First-principles data

crystal, symmetry, case, measured, functional, remark, maximum zone-center phonon frequency (no LO-TO splitting) [cm⁻¹]
MnFeZn4, No. 123, +0.8% uniaxial strain along [100], -, PBEsol, without LO-TO splitting, 252
Cd2AsI, I-42d, at 2 GPa, -, CAM-B3LYP, without LO-TO splitting, 264
LuInS2, R3m, -, -, PBEsol, without LO-TO splitting, 276
Pb3CdSe4, No. 12, -, -, PBEsol, without LO-TO splitting, 150
Ca4Sc6O13, No. 217, -, -, MACE-MPA-0 (machine-learned potential), without LO-TO splitting, 626
K2CoO2F, No. 164, -, -, r2SCAN, without LO-TO splitting, 569
MgAl2O4, Cmcm, -, "MgAl2O4 (cubic spinel, Fd-3m): highest zone-centre phonon = 768 cm⁻¹ (single crystal, confocal Raman)", r2SCAN, without LO-TO splitting, 807
CaCu2Sn2, No. 12, -, -, PBEsol, without LO-TO splitting, 222
In7P2AsSb4, No. 160, -, -, r2SCAN, without LO-TO splitting, 303
Cd2HgS2Te, No. 44, -, -, PET-OMat-S (machine-learned potential), without LO-TO splitting, 255
Hg3ZnSTe3, R3m, -, -, PBEsol, without LO-TO splitting, 247
CoPtF6, R-3, -, -, r2SCAN, without LO-TO splitting, 558